First-principles data

crystal & symmetry & system & experimental value & functional & remark & result \\
\hline
Pt4Pd5 & I4/mmm & at 2 GPa & - & PBEsol & - & density of states within about 0.2 eV of the Fermi level 1.337 states/eV per atom \\
triclinic C$_{22}$H$_{12}$S$_4$ & P$\bar{1}$, triclinic & under 2 GPa pressure & - & r2SCAN+D3(BJ) & doubtful: the cell isn't fully relaxed & calculated band gap 1.52 eV \\
trigonal Mg$_2$ScAs$_2$ & P$\bar{3}$m1, trigonal & - & - & rVV10 & - & volume 21.4 Å³ per atom \\
LiHg2AlSe4 & I-4 & - & - & TASK & - & mean electron mass 0.23 electron masses \\
CaMgTi4O10 & Amm2 & +0.5% uniaxial strain along [001] & - & r2SCAN+D3(BJ) & doubtful & mean electron mass 1.34 electron masses \\
rhombohedral MnRuPtGa & R3m, rhombohedral & - & - & PBEsol & - & density of states within about 0.4 eV of the Fermi level 0.603 states/eV per atom; largest spin moment on one atom 3.495 μB \\
K2O & Pnma & - & - & LAK & - & calculated band gap 2.80 eV \\
tetragonal MnPt$_2$Sb & I4/mmm, tetragonal & - & - & optB88-vdW & - & net moment 1.00 μB per atom \\
tetragonal Mg$_2$GeO$_4$ & I4/mmm, tetragonal & - & Mg2GeO4 (Fd-3m): refractive index 1.769 (powder, at 589 nm, grain immersion in white light) & r2SCAN & - & onset of strong absorption (10 per μm) 5.490 eV; reflectance at 589 nm 8.499 %; refractive index at 589 nm 1.823; extinction coefficient at 589 nm 0.000; refractive index at 193 nm 2.089; extinction coefficient at 193 nm 0.282 \\
Pb4Zn3Se7 & R3m & - & - & r2SCAN & - & calculated band gap 0.00 eV \\
tetragonal Ag$_6$CdGa & P4/mmm, tetragonal & using the Ag$_6$ZnGa cell parameters & - & PET-MAD-S 1.6 (machine-learned potential) & - & shear modulus (Hill average) 25.34 GPa; Young's modulus (Hill average) 69.83 GPa; elastic constant C11 110.0 GPa; elastic constant C12 86.67 GPa; elastic constant C13 87.76 GPa; elastic constant C33 112.4 GPa \\
Ag3PS4 & I-42m & -3% biaxial strain in the (001) plane, other dimensions held & - & PBEsol+D3 & - & energy relative to the unstrained cell 19.26 meV/atom; mean in-plane stress, positive in tension -5.490 GPa \\
BeZrIrAl & P-42m & - & - & LDA & doubtful: it includes the strain energy of another functional's geometry & energy of formation -0.49 eV per atom \\
Na2MgCl2Br2 & Cmmm & - & - & PBEsol & - & shear modulus (Hill average) 11.13 GPa; Young's modulus (Hill average) 27.75 GPa; Poisson's ratio (Hill average) 0.247; longitudinal speed of sound in a polycrystal 3.446 km/s; transverse speed of sound in a polycrystal 1.998 km/s \\
Co3Ni5 & P4/mmm & - & - & PET-OMat-S (machine-learned potential) & - & volume 10.8 Å³ per atom \\
orthorhombic AgTaNbSb$_3$ & I2$_1$2$_1$2$_1$, orthorhombic & - & - & PET-OMat-S (machine-learned potential) & without LO-TO splitting & top optical phonon 220 cm⁻¹ \\
C14H14I2N2OZn & P-1 & - & - & rVV10 & - & energy of formation -0.22 eV per atom \\
CrAsS$_4$ & - & two-dimensional crystal & - & r2SCAN & - & net moment 0.36 μB per atom \\
orthorhombic Cu$_2$InAlSe$_4$ & Aem2, orthorhombic & - & - & r2SCANh & - & calculated band gap 0.60 eV \\
Ni7GaAs2 & I4/mmm & - & - & MS-B86bl & - & energy of formation -0.28 eV per atom \\
orthorhombic Ru$_5$CuAl$_6$ & Cmmm, orthorhombic & - & - & PBEsol & - & density of states within about 0.4 eV of the Fermi level 0.568 states/eV per atom \\
SnZnS2 & P-3m1 & - & - & PET-OMat-S (machine-learned potential) & - & shear modulus (Hill average) 17.56 GPa; Young's modulus (Hill average) 48.25 GPa; elastic constant C11 93.46 GPa; elastic constant C12 40.81 GPa; elastic constant C13 42.07 GPa; elastic constant C33 146.7 GPa \\
Li2SiSeO6 & R3 & on the lattice of Li2SiTeO6 & - & PBEsol & - & hole mass (harmonic mean over directions) 2.922 m_e; shear modulus (Hill average) 44.37 GPa; Young's modulus (Hill average) 109.1 GPa; elastic constant C11 268.0 GPa; elastic constant C12 69.97 GPa \\
monoclinic Ba$_2$CPNIBr & Pm, monoclinic & - & - & PBEsol & - & energy of formation -1.24 eV per atom \\